Simulation summary

With DFT-HSE06, we obtain for an Ag$_{\mathrm{Bi}}$ center in Zr$_6$RhBi$_2$ (P-62m) (substitution level 1/6) a substitution energy of 1.9 eV.
With DFT-HSE06, we obtain for a neutral V$_{\mathrm{Co}}$ center in Ca$_2$CoNi$_3$P$_4$ (P-4m2) (40-atom cell, chemical potentials of the pure elements) (remark: doubtful: it includes the strain energy of another functional's geometry) a formation energy of 1.3 eV.
With r2SCAN+SOC, we obtain for the (010) facet of Nb$_2$WMo$_3$ (Cmmm) (6.7 Å thin film) a work function of 4.7 eV.
With rVV10, we obtain for a sheet of Sb2SSeTe (C2/m) (1 layer) an ionization potential of 5.3 eV.
With DFT-PBEsol, we obtain for a slab cut parallel to the (001) plane of MnGaSn (≈12 Å thick, Sn → Zn substitution at the outermost Sn sites) a work function of 3.6 eV.
With r2SCAN+D3(BJ)-ATM, we obtain for vanadium substituting for Zn in stannite Cu$_2$ZnSiTe$_4$ (I-42m) (substitution level 1/5) a substitution energy of 1.0 eV.
Calculations on a neutral V$_{\mathrm{Al}}$ center (4-fold site) in Mg$_2$InAl$_3$O$_8$ (C2/m) (28-atom cell, chemical potentials of the pure elements) with DFT-PBEsol yield a formation energy of 12.1 eV.
Calculations on a Mn$_{\mathrm{Si}}$ center in Cu$_2$CdSiS$_4$ (Pmn2$_1$) (substitution level 1/4) with DFT-r2SCAN yield a lattice constant a of 7.623 Å, a lattice constant b of 6.460 Å, a lattice constant c of 6.278 Å, a mean distance from the doped site to its 4 nearest neighbours of 2.281 Å and a change in volume per atom of 1.115 %.
Calculations on a neutral Hg$_{\mathrm{Cd}}$ center in CdHg$_3$S$_2$Te$_2$ (R3m) (32-atom cell, chemical potentials of the pure elements) with r2SCAN+D3(BJ)+SOC (remark: doubtful: it includes the strain energy of another functional's geometry) yield a formation energy of 0.6 eV.
Calculations on a K$_{\mathrm{Sr}}$ center in SrSnO$_3$ (Imma) (substitution level 1/6) with PET-OMat-S (machine-learned potential) yield a substitution energy of 4.3 eV.
With HISS, we obtain for the (101) surface of MgIn2Po4 (I-42m) (11.4 Å film) a computed band gap of 1.3 eV.
With DFT-PBEsol, we obtain for the (10-10) facet of WNi$_3$ (P6$_3$/mmc) (8.7 Å thin film) a surface energy of 2.3 J/m2.
With DFT-HSE06, we obtain for a neutral C interstitial in Ba6RhSb2 (P31m) (27-atom cell) a density of states within about 0.4 eV of the Fermi level of 0.541 states/eV per atom.
Calculations on Sc$_5$Bi (Cmmm) with DFT-HSE06 (remark: doubtful: it includes the strain energy of another functional's geometry) yield a formation energy of -0.2 eV/atom.
With DFT-r2SCAN, we obtain for As substituting for Ge (site 4 of 6) in SnGe3Si (Cm) (1 in 18) a substitution energy of 0.6 eV.
With DFT-PBEsol, we obtain for the (100) facet of Nb$_2$Ni (I4/mcm) (6.2 Å thin film) a surface energy of 2.8 J/m2.
With DFT-PBEsol, we obtain for a Si$_{\mathrm{Ge}}$ center in GdNiAl$_4$Ge$_2$ (R-3m) (substitution level 1/8) a substitution energy of 0.2 eV.
Calculations on a Pd$_{\mathrm{Fe}}$ center (15-fold site) in Fe$_5$Si$_3$ (P6$_3$/mcm) (substitution level 1/20) with DFT-r2SCAN yield a density of states within about 0.4 eV of the Fermi level of 0.617 states/eV per atom, a spin polarisation near the Fermi level of -56.08 %, a net spin moment of the cell of 35.34 μB and a largest spin moment on one atom of 2.359 μB.
Calculations on Br substituting for S (6-fold site) in Nb3S4 (P63/m) (1 in 16) with rSCAN (remark: doubtful: it includes the strain energy of another functional's geometry) yield a substitution energy of 1.8 eV.
Calculations on a neutral Cu vacancy in Cs2RbK2CuSb2 (R-3m) (32-atom cell, from the pure elements) with DFT-HSE06 (remark: doubtful: it includes the strain energy of another functional's geometry) yield a formation energy of 0.9 eV.
With DFT-r2SCAN, we obtain for the (010) facet of In$_3$Al$_2$P$_3$Sb$_2$ (Cm) (6.3 Å thin film) a surface energy of 0.7 J/m2.
With DFT-PBEsol, we obtain for a neutral Zr-on-Hf antisite in HfZr2MoN4 (P3m1) (32-atom cell) a density of states within about 0.4 eV of the Fermi level of 0.511 states/eV per atom.
With rMS-RPBEl, we obtain for a 2D form of FeNiSe$_4$ (C2/m) (N = 2 layers) a magnetic moment of 0.2 μB/atom.
Calculations on Ag$_2$HgGeSeTe$_3$ (Cm) with DFT-PBEsol yield a formation energy of -0.1 eV/atom.
As measured, bulk NbPtGe (Pnma) has a band gap of 0 eV (metallic, no gap). With DFT-HSE06, we obtain for the (11-20) facet of NbPtGe (P-6m2) (12.9 Å thin film) a computed band gap of 0.0 eV.
Calculations on Ga substituting for Sn in Ni6SnSe2 (Cm) (1 in 4) with HISS yield a density of states within about 0.4 eV of the Fermi level of 0.356 states/eV per atom.
Calculations on a Se$_{\mathrm{S}}$ center (site 2 of 3) in Rb$_2$Ag$_4$S$_3$ (C2/m) (substitution level 1/12) with DFT (LDA) (remark: doubtful: it includes the strain energy of another functional's geometry) yield a substitution energy of 0.3 eV.
With DFT-r2SCAN, we obtain for a Sr$_{\mathrm{Ca}}$ center in Ca$_2$In$_8$Sn (Cmmm) (substitution level 1/6) a density of states within about 0.4 eV of the Fermi level of 0.465 states/eV per atom.
With PBEsol+DMFT, we obtain for Mn8Al7As (Fd-3m) (far pair) a largest lasting moment of a d shell in the paramagnet of 2.582 μB and a largest instantaneous moment of a d shell of 2.986 μB.
Calculations on a Sr$_{\mathrm{Ba}}$ center in BaMgLaRuO$_6$ (I-4) (substitution level 1/4) with DFT-PBEsol (remark: not the ground state) yield a net spin moment of the cell of 12 μB and a largest spin moment on one atom of 1.598 μB.
With LDA (VWN), we obtain for the (110) facet of Mg$_3$AuZn$_2$ (P4/mmm) (9.3 Å thin film) (remark: doubtful: it includes the strain energy of another functional's geometry) a surface energy of 0.9 J/m2.
With r2SCAN+D3(BJ), we obtain for CaI$_2$ (R-3m) a lattice constant a of 4.478 Å and a lattice constant c of 21.10 Å.